Within r2SCAN+rVV10, FeZrF6 (space group Fm-3m) (remark: doubtful: the run may have ended in a false, metastable or unconverged electronic or spin state) is found to have a density of states within about 0.4 eV of the Fermi level of 0.502 states/eV per atom. Within rVV10, a two-dimensional crystal of monoclinic CrSeI (space group #11) (1-layer-thick film) is found to have a net moment of 1.00 μB per atom. tetragonal Np2Rh2In (space group #127) was studied in HISS, where its net moment equals 1.37 μB per atom. Within OFR2, monoclinic AuBiO2 (space group #11) is found to have a calculated band gap of 1.06 eV. The (11-20) surface of Ru5Co3 (space group P3m1) (4.0 Å film) was studied in PBEsol, where its density of states within about 0.2 eV of the Fermi level equals 1.320 states/eV per atom, its spin polarisation near the Fermi level equals -4.38 % and its largest spin moment on one atom equals 1.799 μB. The (001) facet of tetragonal BaPt4In6 (space group #121) (14.9 Å thick film) was studied in mBEEF, where its work function equals 4.07 eV. Within r²SCAN, the (100) surface of Sr2Sb (space group I4/mmm) (12.4 Å film) is found to have a surface energy of 0.53 J/m². Within r²SCAN, vanadium replacing Ta in monoclinic TaAu4 (space group #12) (1 of 6 replaced) is found to have a density of states within about 0.4 eV of the Fermi level of 0.578 states/eV per atom, a spin polarisation near the Fermi level of 14.28 %, a net spin moment of the cell of 3.39 μB and a largest spin moment on one atom of 2.493 μB. Ge replacing O (site 4 of 5) in monoclinic indium orthovanadate (space group #12) (1 of 16 replaced) was studied in HISS, where its calculated widest gap near the Fermi level equals 2.857 eV, its calculated gap between filled and empty levels equals 2.857 eV and its net spin moment of the cell equals 2 μB. Within PET-MAD-S 1.6 (machine-learned potential), a neutral missing S atom (site 2 of 3) in monoclinic Pb6S5Te (space group #12) (36 atoms per supercell, pure elements as reference) is found to have a defect formation energy of 2.83 eV. Within PBEsol, a neutral Ge-on-Ag antisite in AgCuHgGeTe4 (space group I-4) (32-atom cell, from the pure elements) is found to have a defect formation energy of 1.22 eV. Within r²SCAN, the (001) surface of Ti2Rh3 (space group I4/mmm) (14.9 Å film) is found to have a density of states within about 0.2 eV of the Fermi level of 0.632 states/eV per atom. Within r²SCAN, RuCuSn4 (space group Fmmm) is found to have a density of states within about 0.4 eV of the Fermi level of 0.369 states/eV per atom. Within LAK, hexagonal CaPtO3 (space group #182) is found to have an energy of formation of -1.80 eV per atom. The (100) facet of trirutile zinc tantalate (9.5 Å thick film) was studied in r²SCAN, where its ionization potential equals 7.98 eV. The (100) facet of orthorhombic lutetium sesquitelluride (space group #70) (8.4 Å thick film) was studied in SG4, where its ionization potential equals 4.90 eV. Within PBEsol, a neutral interstitial B atom in triclinic Pt5Cu6 (space group #1) (33-atom simulation cell) is found to have a density of states within about 0.4 eV of the Fermi level of 0.595 states/eV per atom. rhombohedral Ir2Co5 (space group #166) was studied in optB88-vdW, where its density of states within about 0.4 eV of the Fermi level equals 1.356 states/eV per atom, its spin polarisation near the Fermi level equals -26.28 % and its largest spin moment on one atom equals 1.631 μB. Within r²SCAN, hexagonal Au2Cu3In (space group #189) is found to have a density of states within about 0.2 eV of the Fermi level of 0.331 states/eV per atom. The (100) facet of tetragonal Sr2MnO3Cl (space group #129) (9.6 Å thick film) was studied in LDA, where its work function equals 3.27 eV. Within optB86b-vdW, Nb substituting for Ta (next to 2 Ir and 6 W) in Ta4W3Ir (space group Pmmm) (1 in 16) is found to have a density of states within about 0.4 eV of the Fermi level of 0.533 states/eV per atom. Sb replacing Sn (site 2 of 3) in monoclinic Mg4Pd2Sn5 (space group #10) (1 of 15 replaced) was studied in PET-OMat-S (machine-learned potential), where its substitution energy equals 0.04 eV. In the lab, SrZnO2 (Pnma) shows a volume of 13.90 Å³/atom (diffraction). Within rigid-ion Morse (force field), SrZnO2 (space group Cmcm) is found to have a volume of 13.9 Å³ per atom. tetragonal LuCu6O8 (space group #139) was studied in r²SCAN, where its density of states within about 0.4 eV of the Fermi level equals 0.433 states/eV per atom.